Calculations on trigonal ordered MgBr1.5I0.5 [P3m1] (at 2 GPa) with HSE06@PBE yield a theoretical band gap Eg of 4.05 eV.

Calculations on trigonal intermetallic MoRu2Co3 [P3m1] with PW91 yield a theoretical band gap Eg of 0.00 eV.

Calculations on Sc3InN4 [Cmmm] (+2% uniaxial strain along [001]) with HSEsol yield a theoretical band gap Eg of 1.74 eV.

Calculations on rhombohedral ordered Sc0.5In0.5N [R-3m] with PBEsol+SOC yield a theoretical band gap Eg of 1.81 eV.

With r²SCAN, we obtain for a sheet of Sn2NBr (+1.6% uniaxial strain in its plane, at right angles to a shortest lattice vector) a theoretical band gap Eg of 0.81 eV.

With rev-vdW-DF2, we obtain for tetragonal chromium iron carbide (Cr2Fe2C) [P4/mmm] (+2% uniaxial strain along [001]) (remark: doubtful) a theoretical band gap Eg of 0.00 eV.

With GGA-PBE, we obtain for WRuO4 [Pmmm] a theoretical band gap Eg of 0.00 eV.

Calculations on cubic intermetallic TaMnRuAl [F-43m] (-1.5% biaxial strain in the (001) plane, other dimensions held) with GGA-PBE yield a theoretical band gap Eg of 0.00 eV.

With GW (G0W0 from PBEsol), we obtain for Sc2AlN3 [P-3m1] a theoretical band gap Eg of 1.44 eV.

Calculations on a two-dimensional crystal of cobalt chloride (CoCl2) with GGA-PBE yield a theoretical band gap Eg of 0.38 eV.

With HSE06@PBE, we obtain for rhombohedral ordered Ge0.5Si0.5N [R3m] (+2% biaxial strain in the (0001) plane) a theoretical band gap Eg of 2.55 eV.

With HSE, we obtain for a two-dimensional crystal of SnHfS2Se2 (+3% biaxial strain in its plane) a theoretical band gap Eg of 0.22 eV.

Experiment gives BiTeCl (P63mc) a band gap of 0.77 eV (an absorption edge that doping may raise slightly, at 5 K, by infrared transmission, on thin flakes). Calculations on hexagonal BiTeCl [P63mc] (+1.5% uniaxial strain along [0001], other dimensions held) with HSEsol yield a theoretical band gap Eg of 1.76 eV.

Calculations on tetragonal TiSr2N2Br2 [I4/mmm] with GGA-PBEsol (remark: doubtful: the gap is so narrow that the bands may be crossed or inverted) yield a theoretical band gap Eg of 0.14 eV.

With GGA-PBEsol, we obtain for tetragonal ordered In0.25Ga0.75P [P-4m2] a theoretical band gap Eg of 1.29 eV.

With DFT-LDA, we obtain for orthorhombic calcium zirconium tin oxide (Ca2ZrSnO6) [Pmm2] a theoretical band gap Eg of 2.58 eV.